{"formula": "MgHfO3", "sg": "R3c", "xc": "DFT (PBE)", "formation energy from the elements [eV atom⁻¹]": -3.29}
{"formula": "SbVTe2Se2", "case": "2D sheet", "xc": "WC", "net magnetic moment μ [Bohr magnetons per atom]": 0.17}
{"formula": "(1 0 0) ordered InSe0.5S0.5 surface", "sg": "Pmn2_1", "case": "slab thickness = 6.1 Å", "xc": "HSE06@PBE", "calculated direct gap E_g,dir [eV]": 1.382}
{"formula": "orthorhombic OsB2", "sg": "Pmmn", "case": "neutral H interstitial, 24-atom cell, B-rich", "xc": "DFT (r2SCAN)", "E_form [eV]": 1.90}
{"formula": "MgH2MoO5", "sg": "P-1", "xc": "MACE-MPA-0 (machine-learned potential)", "cell volume per atom [Å^3/atom]": 12.6, "experimental value": "volume = 11.79 Å³/atom (diffraction)"}
{"formula": "GeSi2N4", "sg": "Pm", "case": "neutral missing Ge atom (v_Ge) (site 1 of 2), 42-atom host supercell", "xc": "DFT (PBEsol)", "average outward breathing displacement of the defect's nearest neighbours [Å]": 0.014, "largest displacement magnitude among host-lattice atoms [Å]": 0.134}
{"formula": "In4Te2SeS", "sg": "Cm", "case": "sheet, 2 layers", "xc": "HSE06@PBE", "calculated direct gap E_g,dir [eV]": 1.277}
{"formula": "hexagonal La2O3", "sg": "P-3m1", "case": "(0001) surface, 12.1 Å film", "xc": "PW91", "remark": "doubtful: it includes the strain energy of another functional's geometry", "surface energy σ [J m⁻²]": 0.64}
{"formula": "(11-20) LuYO3 surface", "sg": "P3m1", "case": "slab thickness = 5.4 Å", "xc": "BLYP", "valence band maximum below the vacuum level [eV]": 3.42}
{"formula": "ordered ZnSe0.5Te0.5", "sg": "P3m1", "case": "neutral antisite Zn on the Te sublattice (Zn_Te), 36-atom host supercell", "xc": "DFT (PBEsol)", "average outward breathing displacement of the defect's nearest neighbours [Å]": -0.143, "largest displacement magnitude among host-lattice atoms [Å]": 0.724}
{"formula": "InGaAlN3", "sg": "P3m1", "case": "neutral missing N atom (v_N) (next to 3 Ga and 1 In), 24-atom host supercell", "xc": "hybrid DFT (HSE06)", "calculated largest spacing between adjacent energy levels near the Fermi level [eV]": 1.360, "calculated electronic gap between occupied and empty levels [eV]": 0.000}
{"formula": "TeSe2", "sg": "P1", "xc": "DFT (PBE)", "remark": "doubtful: it relaxed to a cell whose proportions differ from the given one's by over 8%", "mixing enthalpy (reference states: Te and Se, both in space group P3121) [meV atom⁻¹]": -10.98}
{"formula": "Ni3Cd2Sn2", "sg": "C2/m", "case": "(001) surface, 14.7 Å film", "xc": "optB88-vdW", "work function [eV]": 4.17}
{"formula": "(1 0 0) HfO2 surface", "sg": "P4_2/nmc", "case": "slab thickness = 7.0 Å", "xc": "DFT (LDA)", "average distance from each atom to its closest neighbor [Å]": 1.989, "separation of the film's two opposite outermost atomic planes [Å]": 5.590, "minimum interatomic distance [Å]": 1.973}
{"formula": "(1 0 0) ThOs2Si2 surface", "sg": "I4/mmm", "case": "slab thickness = 8.4 Å", "xc": "DFT (r2SCAN)", "average distance from each atom to its closest neighbor [Å]": 2.506, "separation of the film's two opposite outermost atomic planes [Å]": 6.569, "minimum interatomic distance [Å]": 2.346}
{"formula": "(1 0 0) Fe3Co surface", "sg": "Pmma", "case": "slab thickness = 7.9 Å", "xc": "DFT (LDA)", "N(E) within ~0.2 eV of E_F [states/eV per atom]": 0.855, "spin polarization P close to the Fermi level [%]": -33.58, "maximum atom-resolved spin moment [μB]": 2.785}